{"compound": "SrMgSe2", "space_group": "R-3m, rhombohedral", "method": "DFT (r2SCAN)", "lattice parameter a [Å]": 4.151, "c-axis length [Å]": 20.38, "volumetric mass density [g cm⁻³]": 4.419, "average nearest-neighbour interatomic distance [Å]": 2.878, "shortest Se–neighbor distance in the first coordination shell [Å]": 2.813, "longest Se bond length in the first coordination shell [Å]": 3.074}
{"compound": "AlPbO3", "space_group": "P-31m", "method": "hybrid DFT (HSE06)", "lattice parameter a [Å]": 5.042, "c-axis length [Å]": 6.680, "volumetric mass density [g cm⁻³]": 6.373, "average nearest-neighbour interatomic distance [Å]": 1.932, "shortest Pb–neighbor distance in the first coordination shell [Å]": 2.065, "longest Pb bond length in the first coordination shell [Å]": 2.065}
{"compound": "ordered CrS1.5Se0.5", "space_group": "P3m1, trigonal", "method": "r2SCAN+D3(BJ)", "lattice parameter a [Å]": 3.072, "c-axis length [Å]": 12.40, "volumetric mass density [g cm⁻³]": 4.575, "average nearest-neighbour interatomic distance [Å]": 2.300, "shortest Cr–neighbor distance in the first coordination shell [Å]": 2.273, "longest Cr bond length in the first coordination shell [Å]": 2.393}
{"compound": "NaNO2", "space_group": "Imm2, orthorhombic", "method": "hybrid DFT (HSE06)", "lattice parameter a [Å]": 3.596, "length of lattice vector b [Å]": 5.400, "c-axis length [Å]": 5.566, "volumetric mass density [g cm⁻³]": 2.119, "average nearest-neighbour interatomic distance [Å]": 1.554, "observed": "a = 3.665, b = 5.358, c = 5.67 Å (diffraction, on the paper's own axes), density = 2.168 g/cm³ (given as specific gravity)"}
{"compound": "BeMg3Te4", "space_group": "Cm, monoclinic", "system": "-1% uniaxial strain along [010]", "method": "DFT (r2SCAN)", "lattice parameter a [Å]": 14.73, "length of lattice vector b [Å]": 4.346, "c-axis length [Å]": 7.750, "volumetric mass density [g cm⁻³]": 4.015, "average nearest-neighbour interatomic distance [Å]": 2.625, "shortest Mg–neighbor distance in the first coordination shell [Å]": 2.745}
{"compound": "Ba2In6BiSb", "space_group": "Amm2, orthorhombic", "method": "DFT (r2SCAN)", "lattice parameter a [Å]": 6.894, "length of lattice vector b [Å]": 6.918, "c-axis length [Å]": 13.70, "volumetric mass density [g cm⁻³]": 6.582, "average nearest-neighbour interatomic distance [Å]": 3.100}
{"compound": "Ge3SiC4", "space_group": "Pm", "method": "DFT (PBEsol)", "lattice parameter a [Å]": 4.683, "length of lattice vector b [Å]": 2.828, "c-axis length [Å]": 7.239, "volumetric mass density [g cm⁻³]": 5.094, "average nearest-neighbour interatomic distance [Å]": 1.763, "conventional unit-cell parameter β [degrees]": 91.84}
{"compound": "NiGa2S4", "space_group": "C2/m, monoclinic", "method": "rVV10", "lattice parameter a [Å]": 6.362, "length of lattice vector b [Å]": 3.670, "c-axis length [Å]": 12.07, "volumetric mass density [g cm⁻³]": 3.848, "average nearest-neighbour interatomic distance [Å]": 2.304, "conventional unit-cell parameter β [degrees]": 90.05}
{"compound": "ordered AlAs0.8Sb0.2", "space_group": "I-4, tetragonal", "method": "DFT (r2SCAN)", "lattice parameter a [Å]": 9.129, "c-axis length [Å]": 5.777, "volumetric mass density [g cm⁻³]": 3.837, "average nearest-neighbour interatomic distance [Å]": 2.480, "shortest As–neighbor distance in the first coordination shell [Å]": 2.461, "longest As bond length in the first coordination shell [Å]": 2.474}
{"compound": "Pt5Au", "space_group": "P2/m, monoclinic", "method": "DFT (PBEsol)", "lattice parameter a [Å]": 3.956, "length of lattice vector b [Å]": 3.909, "c-axis length [Å]": 6.267, "volumetric mass density [g cm⁻³]": 21.15, "average nearest-neighbour interatomic distance [Å]": 2.766, "mean separation ⟨d⟩ between gold and its 12 closest neighbors [Å]": 2.796}
{"compound": "CuNiSn", "space_group": "P4/nmm, tetragonal", "method": "DFT (r2SCAN)", "lattice parameter a [Å]": 3.849, "c-axis length [Å]": 6.074, "volumetric mass density [g cm⁻³]": 8.894, "average nearest-neighbour interatomic distance [Å]": 2.558}
{"compound": "SrH2S2", "space_group": "P-3m1", "method": "r2SCAN+D3(BJ)", "lattice parameter a [Å]": 4.621, "c-axis length [Å]": 5.841, "volumetric mass density [g cm⁻³]": 2.364, "average nearest-neighbour interatomic distance [Å]": 1.673, "mean nearest-neighbour distance of S [Å]": 1.341}
{"compound": "IrAg2CuAl4", "space_group": "P3m1, trigonal", "method": "DFT (r2SCAN)", "lattice parameter a [Å]": 4.221, "c-axis length [Å]": 8.139, "volumetric mass density [g cm⁻³]": 7.661, "average nearest-neighbour interatomic distance [Å]": 2.548, "shortest Cu–neighbor distance in the first coordination shell [Å]": 2.437, "longest Cu bond length in the first coordination shell [Å]": 2.872}
{"compound": "ZrGaAl2", "space_group": "I4/mmm, tetragonal", "method": "DFT (r2SCAN)", "lattice parameter a [Å]": 3.911, "c-axis length [Å]": 9.127, "volumetric mass density [g cm⁻³]": 5.112, "average nearest-neighbour interatomic distance [Å]": 2.766, "shortest Ga–neighbor distance in the first coordination shell [Å]": 2.766, "longest Ga bond length in the first coordination shell [Å]": 3.005}
{"compound": "Pt2CoAl3", "space_group": "P4/mmm", "system": "+0.75% uniaxial strain along [110]", "method": "DFT (r2SCAN)", "lattice parameter a [Å]": 2.843, "c-axis length [Å]": 9.921, "volumetric mass density [g cm⁻³]": 10.98, "average nearest-neighbour interatomic distance [Å]": 2.564, "shortest Co–neighbor distance in the first coordination shell [Å]": 2.460, "longest Co bond length in the first coordination shell [Å]": 2.471}
{"compound": "CuNbO3", "space_group": "C2/m, monoclinic", "system": "+1.5% biaxial strain in the (100) plane", "method": "DFT (r2SCAN)", "lattice parameter a [Å]": 9.487, "length of lattice vector b [Å]": 8.678, "c-axis length [Å]": 6.846, "volumetric mass density [g cm⁻³]": 4.820, "average nearest-neighbour interatomic distance [Å]": 1.840, "shortest O–neighbor distance in the first coordination shell [Å]": 1.789, "observed": "CuNbO3 (C2/m): a = 9.499, b = 8.439, c = 6.768 Å (powder X-ray diffraction, on the paper's own axes)"}